Simulation summary

| Crystal | Space group | System | Functional | Remark | Result | experiment |
|---|---|---|---|---|---|---|
| LaFeF$_{6}$ | Fm$\bar{3}$m, #225 | biaxially strained by -0.8% in the (110) plane | CAM-B3LYP | - | net magnetic moment 0.62 μB/atom | - |
| Hg$_{4}$S$_{2}$SeTe | Amm2, #38 | at the lattice parameters of Cd$_{4}$S$_{2}$SeTe | PET-OMat-S+D3(BJ) (machine-learned potential) | without LO-TO splitting | highest zone-center phonon frequency 255 cm-1 | - |
| yttrium platinum borocarbide (YPt$_{2}$B$_{2}$C) | I4/mmm, #139 | - | GGA-PBEsol | - | phonon-limited resistivity at 300 K 45.4 μΩ cm | - |
| CaZrN2 | R-3m | +0.5% biaxial strain in the (0001) plane | PET-OMat-S (machine-learned potential) | - | volume 13.5 Å³/atom | - |
| palmierite-type strontium orthovanadate | - | biaxially strained by +1.5% in the (10$\bar{1}$0) plane | GGA-PBEsol | - | energy relative to the unstrained cell 3.206 meV/atom; mean in-plane stress, positive in tension 2.397 GPa | - |
| ZrTa3Al2 | Fmm2 | - | r2SCAN meta-GGA | - | density 10.65 g/cm³; mean distance to the nearest neighbour 2.698 Å; lattice constant a 5.179 Å; lattice constant b 9.181 Å; lattice constant c 9.027 Å; mean distance from the Al site to its 10 nearest neighbours 2.725 Å | - |
| CuPt-ordered InAlP$_{2}$ | R3m, #160 | - | GFN1-xTB (tight binding) | - | lowest optical phonon at the zone centre (negative if imaginary) 51.55 cm⁻¹ | - |
| MgCdO2 | R3m | at 4 GPa | r2SCAN meta-GGA | - | change in volume -3.361 % | - |
| Fe$_{4}$AlGaB$_{4}$ | C2/m, #12 | - | SevenNet-l3i5 (machine-learned potential) | - | shear modulus (Hill average) 72.41 GPa; Young's modulus (Hill average) 195.7 GPa; highest zone-centre vibration of the computed cell 740.6 cm⁻¹; energy of mixing from Fe2AlB2 and Fe2GaB2 in the Cmmm structure 2.535 meV/atom; Poisson's ratio (Hill average) 0.351; longitudinal speed of sound in a polycrystal 7.069 km/s | - |
| Zn$_{3}$WN$_{4}$ | I$\bar{4}$2m, #121 | - | HSE06 hybrid DFT | - | theoretical smallest direct gap 3.507 eV | - |
| AlB2-type ScB2 | P6/mmm | -1.6% biaxial strain in the (0001) plane | TM | - | volume 9.7 Å³/atom | unstrained ScB2 (P6/mmm): volume 10.08 Å³/atom (diffraction) |
| Zr$_{2}$TaNbGe$_{2}$ | Immm, #71 | (001) in-plane biaxial strain of +3%, no out-of-plane cell relaxation | r2SCAN meta-GGA | - | mean distance to the nearest neighbour 2.831 Å; shortest distance from Nb to its first shell of neighbours 2.818 Å; longest distance from Nb to its first shell of neighbours 2.835 Å | - |
| TaPd$_{2}$Ni | P4/mmm, #123 | - | HSE06 hybrid DFT | - | lowest optical phonon at the zone centre (negative if imaginary) 100.8 cm⁻¹ | - |
| rock-salt chromium monocarbide | - | biaxially strained by +1.6% in the (110) plane | PET-OMat-S (machine-learned potential) | - | volume 8.6 Å³/atom | - |
| scandium(III) selenide (Sc$_{2}$Se$_{3}$) | R$\bar{3}$c, #167 | - | GGA-PBEsol | doubtful | static dielectric constant 25.7 | - |
| Na$_{2}$PdC$_{2}$ | P$\bar{3}$m1, #164 | -3.6% strain applied along the [0001] axis | GGA-PBEsol | - | theoretical smallest direct gap 0.572 eV | unstrained Na2PdC2 (P-3m1): smallest direct gap 2.09 eV (powder, diffuse reflectance) |